Simulation summary

| compound | space group | case | observed | theory | remark | ionization energy [eV] |
|---|---|---|---|---|---|---|
| cubic molybdenum dioxide (001) | Fd-3m, #227 | 8.1 Å thick | - | GGA-PBEsol | - | 4.4 |
| sphalerite zinc selenide (110) | - | 12.0 Å thick | ionisation energy 6.82 eV ((110) face) | GGA-PBE | - | 5.9 |
| orthorhombic osmium diselenide (010) | Pnnm, #58 | 11.9 Å thick | - | PW91 | - | 4.9 |
| hexagonal gallium(II) sulfide | P-6m2, #187 | freestanding sheet, 2L | GaS (P63/mmc): ionisation energy 6.5 eV | PBE+D3(BJ) | - | 6.0 |
| monoclinic Al3PAs2 (010) | Cc, #9 | 6.0 Å thick | - | HSE06@PBE | - | 5.8 |
| alpha-quartz germania (0001) | - | 9.6 Å thick | - | HSEsol | - | 9.7 |
| rutile HfO2 | P42/mnm | (100) surface, 7.3 Å film | - | HSE06@PBE | - | 8.8 |
| Ge2Si | Pmn21 | (100) surface, 4.0 Å film, hydrogen-capped | - | PW91 | - | 5.0 |
| orthorhombic magnesium germanium arsenide (010) | Pna2_1, #33 | 8.4 Å thick | - | PBE+D3(BJ) | - | 5.2 |
| rutile (titanium dioxide) | - | (001) face, 8.9 Å thick | ionisation energy 7.57 eV (single crystal, (001) face, UPS work function plus XPS valence-band edge) | GGA-PBEsol | - | 6.4 |
| Ga3Al2Sb5 (gallium aluminum antimonide) | - | slab cut parallel to the (11-20) plane, thickness ≈ 9 Å, indexed as {110} in the underlying cubic cell, Bi substituted for the outermost Sb | - | GGA-PBE | - | 4.2 |
| orthorhombic RbAuO2 (rubidium gold oxide) | Cmcm, #63 | (100) face, 4.7 Å thick | - | GGA-PBEsol | - | 3.3 |
| wurtzite SnC | P63mc | (11-20) surface, 7.1 Å film, hydrogen-capped | - | GGA-PBEsol | - | 4.8 |
| Ga2TeSe | P-3m1 | sheet, 1 layer | - | HSE | doubtful | 5.5 |
| beta-indium monoselenide | P6_3/mmc, #194 | freestanding sheet, 2L | - | PBE+D3(BJ) | - | 5.7 |
| monoclinic Mo2SeS3 | Cm, #8 | freestanding sheet, 2L | - | HSE | doubtful | 5.7 |
| Pt4SSe7 | - | substitutional Sb on the Pt site (Sb_Pt) (site 1 of 3) in a sheet, on 1 of 8 sublattice sites | - | HSE | doubtful | 5.0 |
| alpha-quartz silica (0001) | P3_121, #152 | 9.2 Å thick | SiO2 (amorphous): ionisation energy 9.4 eV | HSE06@PBE | - | 9.8 |
| calcium fluoride | - | slab cut parallel to the (111) plane, thickness ~13 Å, H replacing the outermost F atoms | - | HSE06@PBE | - | 6.8 |
| orthorhombic SnGeSi4 (100) | Imm2, #44 | 4.0 Å slab, dangling bonds saturated with H | - | HSE06@PBE | - | 5.2 |
| rhombohedral NaYAsBr (11-20) | R3m, #160 | 16.5 Å thick | - | DFT-LDA | - | 4.4 |
| orthorhombic YScInN3 (yttrium scandium indium nitride) | Imm2, #44 | (010) face, 7.0 Å thick | - | r2SCAN+rVV10 | - | 4.0 |
| trigonal Sc2Ge2S5 | P-3m1, #164 | freestanding sheet, thickness 1 layer | - | DFT-LDA | - | 6.3 |
| monoclinic zinc metastannate (001) | C2/m, #12 | 12.0 Å thick | - | GGA-PBE | - | 7.6 |
| trigonal HgZnSeTe (11-20) | P3m1, #156 | 10.8 Å thick | - | PBEsol+D3(BJ) | - | 5.3 |
| clausthalite (lead selenide) | - | (110) face, 19.8 Å thick | - | GGA-PBE | - | 4.5 |
| intermetallic CaMg2Bi2 | - | slab cut parallel to the (11-20) plane, thickness ~10 Å, As replacing the outermost Bi atoms | - | GGA-PBE | - | 3.9 |
| PVO4 | I-4 | (100) surface, 5.2 Å film | - | WC | - | 5.6 |
| rock-salt CsCl | Fm-3m | (001) surface, 6.9 Å film | CsCl (Pm-3m): ionisation energy 7.71 eV (photoelectric threshold) | HSE06@PBE | - | 6.8 |
| powellite (calcium molybdate) | - | (001) face, 5.8 Å thick | - | GGA-PBEsol | - | 7.5 |
| rhombohedral In2Al3As5 (indium aluminum arsenide) | R3m, #160 | (11-20) face, 4.1 Å thick | - | GGA-PBE | - | 5.3 |
| tetragonal SrCaSbI (110) | P4/mmm, #123 | 16.5 Å thick | - | PBE+D3(BJ) | - | 3.4 |